DFT results

Formula & Symmetry & Theory & Remark & Result & experiment \\
\hline
tribasic copper chloride & P2_1/c & r²SCAN & - & nearest neighbours (O–H) 0.97 Å; nearest neighbours (Cu–O) 1.92 Å; nearest neighbours (H–Cl) 2.05 Å & - \\
LuCdSn & I4/mmm & r²SCAN & - & field gradient Vzz (Sn) 12.8 ×10²¹ V/m²; field gradient's asymmetry (Sn) 0.00 & - \\
Mg6Ni16Si7 & Fm-3m & r²SCAN & - & bulk modulus 166 GPa & - \\
CrIrF6 & R-3 & r²SCAN+U & - & mean spins with what they induce (Cr) 3 μB & - \\
CaIn2Ga2 & I4/mmm & r²SCAN & metallic, and in good metals electrons carry most of the heat & bulk over shear modulus 3.96; longitudinal sound speed 3.46 km/s; transverse sound speed 1.50 km/s; mean sound speed 1.70 km/s; Debye temperature 176 K; minimum lattice thermal conductivity 0.44 W/(m K) & - \\
ordered Zr0.5Ti0.5 & Amm2 & r²SCAN & - & shear modulus 42.7 GPa; Young's modulus 112 GPa; Poisson ratio 0.32; density 5.66 g/cm³; hydrostatic bulk modulus 102 GPa; universal anisotropy index 0.17 & Zr0.5Ti0.5 (alloy, P63/mmc): bulk modulus 93.4 GPa (298 K, ultrasonic sound velocities) \\
C12H11N3OS & P-1 & r²SCAN+rVV10 shifted to the HSE06 gap & - & refractive index at long wavelengths 1.95; electronic permittivity 3.81; refractive index at 589 nm 2.11; birefringence at long wavelengths 0.640; birefringence at 589 nm 0.902; onset of direct absorption at 1 per μm 2.97 eV & - \\
Ca4Sb2Te & I-42d & r²SCAN+rVV10 & - & hole mass (in the ab plane) 0.41 m_e; hole mass (along c) 0.60 m_e & - \\
RbWO(P2O7) & P2_1/c & r²SCAN+U & - & energy of formation -2.43 eV per atom & - \\
NaLaIn2Br6 & R3 & r²SCAN+rVV10 & - & mean electron mass 32.00 electron masses & - \\
Rb2LaHgF8 & P-1 & r²SCAN shifted to the HSE06 gap & - & refractive index at 589 nm (at 43° from b) 1.50; refractive index at 589 nm (at 38° from c) 1.75; refractive index at 589 nm (at 48° from b) 1.78 & - \\
BaPt5 & P6/mmm & r²SCAN & - & unscreened plasma energy of free electrons 4.46 eV; least unscreened plasma energy over polarisations 4.08 eV; plasmonic quality −ε1/ε2 at 633 nm 0.25; sunlight absorbed by an opaque piece 35 %; daylight through a 10 nm film 19 %; width of hyperbolic range 0.00 eV & - \\